- rhombohedral Sb [R-3m]: revPBE bulk elastic modulus 28 GPa [experiment: bulk modulus = 39.8 GPa]
- half-Heusler ZrCoSb: PBE+D3 bulk elastic modulus 148 GPa [experiment: bulk modulus = 135 GPa]
- Ge: r2SCAN+rVV10 bulk elastic modulus 74 GPa [experiment: bulk modulus = 77 GPa (experimental reference value)]
- CsMnBr$_{3}$ [P6$_{3}$/mmc, hexagonal]: LDA bulk elastic modulus 22 GPa